Calculated properties

At the PBEsol + SOC level, tetragonal Au₂Mg₃Pt (P4/mmm) shows a resistivity at 300 K of 8.6 μΩ cm.
At the r²SCAN level, ThSi (Pnma) shows a resistivity at 300 K of 61.0 μΩ cm.
At the r²SCAN level, cubic Er₄Rh₇Sb₆ (Im3̄m) shows a resistivity at 300 K of 82.0 μΩ cm.
At the r²SCAN level, tetragonal Ge₂LaRu₂Sr (P4mm) shows a resistivity at 300 K of 78.0 μΩ cm.
According to r²SCAN, cubic NZn₃Zr₃ (Fd3̄m) has a resistivity at 300 K of 120.0 μΩ cm.
At the r²SCAN level, orthorhombic SmZn₂ (Imma) shows a resistivity at 300 K of 57.0 μΩ cm.
At the r²SCAN level, orthorhombic GaPdY (Pnma) shows a resistivity at 300 K of 44.0 μΩ cm.
According to PBEsol + SOC, alpha-Np has a resistivity at 300 K of 98.0 μΩ cm. As measured, it has a resistivity of 122 μΩ cm (295 K, handbook value).
According to PBEsol + SOC, orthorhombic CuSn₂Sr (Cmcm) has a resistivity at 300 K of 29.0 μΩ cm.
According to r²SCAN, cubic NW (Pm3̄m) has a resistivity at 300 K of 19.0 μΩ cm.
According to PBEsol + SOC, tetragonal BaCuIn₂Sn (I4mm) has a resistivity at 300 K of 21.0 μΩ cm.
At the r²SCAN level, hexagonal Ge₃SSc₅ (P6₃/mcm) shows a resistivity at 300 K of 110.0 μΩ cm.
At the r²SCAN level, Pd5Si2 (C2/c) shows a resistivity at 300 K of 28.0 μΩ cm.
According to r²SCAN, CrB-type NbB (Cmcm) has a resistivity at 300 K of 9.7 μΩ cm. When NbB (Cmcm) is measured, the resistivity is 65 μΩ cm (approximate).
At the r²SCAN level, tetragonal Pb₃Sr₂ (P4/mbm) shows a resistivity at 300 K of 64.0 μΩ cm.
According to PBEsol + SOC, Nb2CTeS (P3m1) has a resistivity at 300 K of 100.0 μΩ cm.
At the r²SCAN level, hexagonal CuSiY (P6₃/mmc) shows a resistivity at 300 K of 46.0 μΩ cm.
At the PBEsol + SOC level, hexagonal AlSn₃Zr₅ (P6₃/mcm) shows a resistivity at 300 K of 69.0 μΩ cm.
According to PBEsol + SOC, tetragonal MgPdPt₄Sb (P4/mmm) has a resistivity at 300 K of 14.0 μΩ cm.
At the r²SCAN level, tetragonal Ir₈Ni (I4/mmm) shows a resistivity at 300 K of 15.0 μΩ cm.
At the PBEsol level, YRhB4 (Pbam) shows a resistivity at 300 K of 39.0 μΩ cm.
According to r²SCAN, monoclinic Ca₂GaZn₃ (Cm) has a resistivity at 300 K of 24.0 μΩ cm.
According to r²SCAN, cubic BaPdSi (P2₁3) has a resistivity at 300 K of 39.0 μΩ cm.
According to r²SCAN, Cu7Si (Fm-3m) has a resistivity at 300 K of 6.4 μΩ cm.
At the r²SCAN level, Ir2Si (Pnma) shows a resistivity at 300 K of 46.0 μΩ cm.
According to r²SCAN, tetragonal C₂La (I4/mmm) has a resistivity at 300 K of 16.0 μΩ cm.
At the r²SCAN level, tetragonal ErNi₂P₂ (I4/mmm) shows a resistivity at 300 K of 17.0 μΩ cm.
According to r²SCAN, Zr6Ni16Si7 (Fm-3m) has a resistivity at 300 K of 71.0 μΩ cm.
At the PBEsol + SOC level, tetragonal Al₄Au₃GaLa₂ (P4̄m2) shows a resistivity at 300 K of 23.0 μΩ cm.
According to r²SCAN, ZrTi2Ni9 (R-3m) has a resistivity at 300 K of 22.0 μΩ cm.
According to r²SCAN, tetragonal In₂Ir₂Sr (I4/mmm) has a resistivity at 300 K of 17.0 μΩ cm.
At the r²SCAN level, orthorhombic Ag₄Ge₄Y₃ (Immm) shows a resistivity at 300 K of 33.0 μΩ cm.